Simulation summary

Y6AgIn5 (space group Cmmm) (-0.8% uniaxial strain along [001]) was studied in PET-MAD-S 1.6 (machine-learned potential), where its mean atomic volume equals 26.1 Å3/atom. UCoAs₂ (space group P4/nmm) was studied in r²SCAN, where its magnetization M equals 0.63 μB/atom. In experiments on it, the net moment is 0.45 μB/atom (roughly). Within MS-B86bl, MgRu₂CoC (space group P4/mmm) is found to have a mean atomic volume of 12.2 Å3/atom. Within PET-OMat-S (machine-learned potential), Mn₅CoZn₄ (space group P4/mmm) (remark: doubtful: it relaxed to a cell whose proportions differ from the given one's by over 8%) is found to have a single-crystal elastic constant C44 of 98.32 GPa, an isotropic Poisson ratio (VRH) of 0.294, a longitudinal sound velocity vl (polycrystalline) of 4.599 km s⁻¹, a shear sound speed (polycrystalline) of 2.484 km s⁻¹ and a θD from the mean sound velocity of 347.6 K. Within LDA, InAl7N2P6 (space group Pmm2) (remark: doubtful: it includes the strain energy of another functional's geometry) is found to have a formation energy per atom of -0.60 eV per atom. Within evGW0@r2SCAN, PbSnMgSe3 (space group Imm2) is found to have a calculated smallest direct gap of 1.351 eV. Zr₄FeN₂ (space group Cmcm) ((001)-layered antiferromagnetic order) was studied in r²SCAN, where its magnetization M equals 0.00 μB/atom. Mo2Au (space group I4/mmm) (at 20 GPa) was studied in r²SCAN, where its unit-cell edge length a equals 2.624 angstrom, its c lattice constant equals 13.10 angstrom, its mass per unit volume equals 14.32 g/cm3, its average nearest-neighbor distance ⟨dNN⟩ equals 2.624 angstrom, its shortest Au–neighbor distance in the first coordination shell equals 2.624 angstrom and its longest Au–X distance (X = first-shell neighbor) equals 2.859 angstrom. UIrGa₅ (space group P4/mmm) ([100] axis strained uniaxially by +1%) was studied in r²SCAN, where its calculated band gap Eg equals 0.00 eV. Within GGA-PBEsol, Ir₃CuN (space group Pm3̄m) is found to have a formation energy per atom of 0.61 eV per atom. Cd₃HfRh₈ (space group P3m1) was studied in BEEF-vdW, where its formation energy per atom equals -0.20 eV per atom. Within PBEsol+SOC, Pt₇Ni (space group Fm3̄m) is found to have a magnetization M of 0.16 μB/atom. Lu₃Sb₂Te (space group P6₃/mmc) was studied in PET-MAD-S 1.6 (machine-learned potential), where its formation energy per atom equals -1.32 eV per atom. Within HSE, TiPt₃ (space group Pmmn) (remark: doubtful: it includes the strain energy of another functional's geometry) is found to have a formation energy per atom of -0.96 eV per atom. Within r²SCAN, TlRbLa₂O₄ (space group P6̄m2) is found to have an incompressibility of 75 GPa. CrSeSO₈ (space group Cm) was studied in r2SCAN0, where its maximum atom-resolved spin moment equals 2.498 Bohr magnetons. Within r²SCAN, ordered Ta₀.₅Nb₀.₅ (space group Pmm2) is found to have a formation energy per atom of 0.00 eV per atom. CaAlBr6 (space group Fm-3m) was studied in rSCAN (remark: doubtful: it includes the strain energy of another functional's geometry), where its formation energy per atom equals -1.39 eV per atom. CrCo₇ (space group P4/mmm) was studied in MEAM (force field), where its single-crystal elastic constant C44 equals 87.81 GPa, its isotropic Poisson ratio (VRH) equals 0.326, its longitudinal sound velocity vl (polycrystalline) equals 5.890 km s⁻¹, its shear sound speed (polycrystalline) equals 2.991 km s⁻¹ and its θD from the mean sound velocity equals 447.8 K. Within GGA-PBEsol, Sr₂ReRhO₆ (space group R3̄) (remark: doubtful) is found to have a formation energy per atom of -2.02 eV per atom. Sc₂FeGa₄Ge₂ (space group I4/mmm) was studied in vdW-DF2, where its calculated band gap Eg equals 0.00 eV. K₄Au₂PBi (space group Amm2) was studied in LMBJ, where its electron effective mass equals 0.45 m₀. Ba₂CoZnO₂S₂ (space group P3m1) (+3.6% (0001) biaxial strain) was studied in v2-sregTM (remark: doubtful), where its hole effective mass (harmonic mean over directions) equals 1.433 m₀. Ca₄ZnPb₂ (space group R3̄m) was studied in N12 (remark: without LO-TO splitting), where its top zone-centre optical mode equals 182 1/cm. Within RPA@r2SCAN, SrCu2O3 (space group Cmmm) is found to have a formation energy per atom of -1.48 eV per atom. Within rVV10, C₇H₅NO₅ (space group P1̄) (-1.5% (001) biaxial strain) is found to have a mean atomic volume of 9.6 Å3/atom. Experimentally, unstrained C7H5NO5 (P-1) has a volume of 9.91 Å³/atom (120 K, diffraction). Within r²SCAN, Ti₂HfS₄Se₂ (space group Cm) (pressure: 8 GPa) is found to have an electronic DOS in a window of about ±0.2 eV centered on the Fermi energy of 0.138 states/eV per atom. Within HSE, Cs2PdZnBr6 (space group I4/mmm) is found to have a mass per unit volume of 4.400 g/cm3, an average nearest-neighbor distance ⟨dNN⟩ of 2.700 angstrom, a unit-cell edge length a of 7.795 angstrom, a c lattice constant of 11.39 angstrom and a ⟨d⟩ from the Zn site to its 2 NNs of 2.284 angstrom. MnCo₂Pb (space group Fm3̄m) ([001] axis strained uniaxially by +1.5%) was studied in LDA, where its magnetization M equals 1.26 μB/atom. Within PBEsol+SOC, CaF2 (space group P42/mnm) is found to have a calculated band gap Eg of 6.80 eV. Experimentally, CaF2 (fluorite, Fm-3m) has a band gap of 12.2 eV (low temperature). C₆H₄F₈N₂O₆ (space group P1̄) (-1.5% [100] uniaxial strain, lateral dimensions fixed) was studied in HSE06+D3, where its calculated smallest direct gap equals 6.364 eV. Within r²SCAN, MgS (space group P6₃mc) is found to have an electron effective mass of 0.27 m₀.